Q: What does OFR2 give for Ge substituting for Si in LaV2Si2C (space group P4/mmm) (1 in 8) (remark: doubtful: it includes the strain energy of another functional's geometry)?
A: The substitutional energy is 0.0 eV.

Q: What does PBEsol give for BaSr3Zn2 (space group No. 99)?
A: The mean density of states in a window of roughly ±0.4 eV centred on E_F is 0.898 states/eV per atom.

Task: estimate the HSE06 result for a (10-10)-oriented surface of IrZnGa (space group No. 189) (film thickness 8.2 Å) (remark: doubtful: it includes the strain energy of another functional's geometry).
Answer: surface energy 1.4 J/m²

Task: estimate the PBEsol result for a Ge atom occupying a B lattice site (Ge_B) in SrB2PtO6 (space group No. 148) (1 out of 8).
Answer: substitutional energy 3.8 eV

Task: estimate the HSE12 result for a (010)-oriented surface of BaTeI (space group No. 71) (film thickness 13.0 Å).
Answer: calculated band gap 2.5 eV

Q: What does HSE06 give for Ir substituting for Si in Ti5Si3 (space group P63/mcm) (1 in 12)?
A: The mean density of states in a window of roughly ±0.4 eV centred on E_F is 0.483 states/eV per atom.

Q: What does HSE06 give for a (001) thin film of MnAsSe (slab thickness of about 8 Å, indexed in the ordered cell, As atoms nearest the surface replaced with P)?
A: The calculated band gap is 0.0 eV.

Q: What does mBEEF give for a (100)-oriented surface of SrMgPd (space group No. 62) (film thickness 7.5 Å)?
A: The WF is 3.6 eV.

Q: What does HSE06 give for a (11-20)-oriented surface of Y2TeSe (space group No. 194) (film thickness 6.1 Å) (remark: doubtful: it includes the strain energy of another functional's geometry)?
A: The surface energy is 0.9 J/m².

Task: estimate the HSE06 result for MgZn2N2 (space group P-3m1).
Answer: calculated direct gap E_g,dir 1.457 eV

In experiments on LiAg3Ru2O6 (C2/m), a = 5.226, b = 9.036, c = 6.527 Å (295 K, powder XRD, on the paper's own axes).
Task: estimate the r2SCAN result for LiAg3Ru2O6 (space group No. 12).
Answer: lattice parameter a 5.170 Å, b 8.966 Å and unit-cell edge length c 6.567 Å

Q: What does HSE06 give for a (100)-oriented surface of Cs3PtO4 (space group No. 139) (film thickness 13.5 Å) (remark: doubtful: the cells may be in different spin or electronic states, so their differences needn't come from the stated change)?
A: The mean density of states in a window of roughly ±0.2 eV centred on E_F is 0.610 states/eV per atom.

Task: estimate the PBEsol+SOC result for a Zn atom occupying an Al lattice site (Zn_Al) in antiperovskite Ce3AlC (1 out of 8).
Answer: largest on-site spin moment 0.267 μB and maximum absolute local orbital moment 0.135 μB

Task: estimate the LDA result for a Ge atom occupying a Mo lattice site (Ge_Mo) (site 1 of 2) in δ3-MoN (1 out of 16) (remark: doubtful: it includes the strain energy of another functional's geometry).
Answer: substitutional energy 4.4 eV

Q: What does r2SCAN give for a (001) thin film of Hf2Sn (about 14 Å thick, with zirconium in place of the outermost hafnium)?
A: The WF is 3.7 eV.

Task: estimate the PET-OMAD-S (machine-learned potential) result for TiSnSb (space group No. 70).
Answer: formation energy from the elements -0.4 eV atom⁻¹

Q: What does HSE06 give for Nb2MoCo (space group No. 225) (remark: doubtful: it includes the strain energy of another functional's geometry)?
A: The formation energy from the elements is -0.1 eV atom⁻¹.

Q: What does PBE0-1/3 give for a Nb atom occupying a Ta lattice site (Nb_Ta) in orthorhombic LaTaO4 (1 out of 4)?
A: The calculated max. energy gap near E_F is 6.378 eV and the calculated HOMO-LUMO energy gap ΔE_HL is 6.378 eV.

Task: estimate the LDA result for the (001) surface of Sn5As4P (space group I4/mmm) (14.2 Å film) (remark: doubtful: it includes the strain energy of another functional's geometry).
Answer: surface energy 0.5 J/m²

Task: estimate the r²SCAN+rVV10 result for a Pb atom occupying a Hg lattice site (Pb_Hg) in cinnabar (HgS) (1 out of 12).
Answer: lattice parameter a 4.154 Å, unit-cell edge length c 9.668 Å, average distance from the dopant site to its 2 nearest neighbors 2.864 Å and relative change in volume per atom 0.048 %

Task: estimate the HSE06 result for a neutral Zn-on-Sn antisite (Zn_Sn) (4-fold site) in CaZn2Sn2 (space group No. 129) (supercell of 30 atoms).
Answer: mean density of states in a window of roughly ±0.4 eV centred on E_F 0.200 states/eV per atom

Q: What does r2SCAN give for a (100)-oriented surface of InAu7Ge2 (space group No. 139) (film thickness 8.7 Å) (remark: doubtful: the cells may differ in a second way, such as a distortion that only some of them made, so their differences needn't come from the stated change)?
A: The WF is 4.6 eV.

Task: estimate the PBEsol result for GeSi7 (space group No. 12).
Answer: lattice parameter a 6.693 Å, b 3.862 Å and unit-cell edge length c 25.30 Å

Task: estimate the r2SCAN result for a neutral Ag vacancy (site 3 of 3) in Ba6Ag5Ga (space group C2/m) (24-atom cell).
Answer: average outward movement of the atoms coordinating the defect site 0.016 Å and maximum displacement of a host atom from its unrelaxed position 0.053 Å

Task: estimate the PBEsol result for MnFeCoNi (space group No. 119).
Answer: formation energy from the elements 0.0 eV atom⁻¹

Task: estimate the LDA result for an Ag atom occupying a Sn lattice site (Ag_Sn) in NiAs-type SnCu (1 out of 16).
Answer: mean density of states in a window of roughly ±0.4 eV centred on E_F 0.327 states/eV per atom

Q: What does LDA give for NbPtS2TeSe (space group P1)?
A: The mean density of states in a window of roughly ±0.4 eV centred on E_F is 0.495 states/eV per atom.

Q: What does HISS give for WRu3Si2 (space group No. 123)?
A: The C33 is 560.9 GPa, the C44 is 111.5 GPa and the Poisson's ratio from the Hill-averaged bulk and shear moduli is 0.307.

Task: estimate the r²SCAN+SOC result for a (10-10)-oriented surface of BaCa3Pd (space group No. 194) (film thickness 21.1 Å) (remark: doubtful: it includes the strain energy of another functional's geometry).
Answer: surface energy 0.4 J/m²

Q: What does vdW-DF3-opt1 give for Hf3Zr3TaN8 (space group No. 166)?
A: The mean density of states in a window of roughly ±0.4 eV centred on E_F is 0.290 states/eV per atom.

Q: What does SevenNet-0 (machine-learned potential) give for Mg2AgGaS4 (space group No. 121) (remark: without LO-TO splitting)?
A: The highest phonon wavenumber at q = 0 (without LO–TO splitting) is 313 cm⁻¹.

Q: What does r2SCAN give for SnSi6C2Ge5 (space group No. 1)?
A: The mean density of states in a window of roughly ±0.4 eV centred on E_F is 0.084 states/eV per atom.